- Li4AsH (I41/a): PET-MAD-S 1.6 (machine-learned potential) second-order elastic constant C44 24.31 GPa, Poisson's ratio (Hill) 0.269, v_L (polycrystal) 5.021 km/s, aggregate shear-wave velocity V_S 2.824 km/s, elastic-constant Debye temperature T_D 377.2 K
- HfWO4 (Pc, no. 7): DFT-PBE shortest center-to-vertex distance in the W coordination polyhedron 1.996 Å, distance from W to its farthest first-shell neighbor 2.187 Å
- Gd6Pt13Ge4 (Im-3m, no. 229): PBE+U formation energy per atom -0.9 eV per atom
- zirconium monoarsenide (ZrAs) (P6_3/mmc, no. 194), initialized in the NiAs-type phase: DFT-PBE volume 21 Å³/atom
- In2SbAl2As5 (R3m, no. 160): DFT-r2SCAN mean density of states in a window of roughly ±0.2 eV centred on E_F 0.198 states/eV per atom
- Sc2In2Al3N7 (R3m, no. 160), biaxially strained by -1% in the (0001) plane: CHGNet 0.3.0 (machine-learned potential) volume 10 Å³/atom
- SbVSe4, sheet: DFT-PBE (remark: not the ground state) mean density of states in a window of roughly ±0.2 eV centred on E_F 0.662 states/eV per atom, electron spin polarization in an energy window around E_F 37.71 %
- ZrTi2VSi4 (Pmmm, no. 47): r2SCAN+D3(BJ)-ATM mean density of states in a window of roughly ±0.2 eV centred on E_F 0.532 states/eV per atom
- cinnabar-type CdTe (P3121): Stillinger-Weber (force field) volume 33 Å³/atom; vs measured: CdTe (F-43m): volume = 34.01 Å³/atom (diffraction)
- Li2ZrTeO6 (R3, no. 146), biaxially strained by +0.8% in the (0001) plane: r2SCAN+D3(BJ)-ATM+SOC volume 11 Å³/atom; vs measured: unstrained Li2ZrTeO6 (R3): volume = 10.69 Å³/atom (diffraction)
- willemite-II silicon nitride, -1.2% [111] uniaxial strain: GFN1-xTB (tight binding) volume 10 Å³/atom; vs measured: unstrained Si3N4 (P63/m): volume = 10.40 Å³/atom (295 K, diffraction)
- palladium monosilicide (PdSi) (I4/mcm, no. 140): PET-OMAD-S (machine-learned potential) energy relative to the Pnma phase 202.0 meV per atom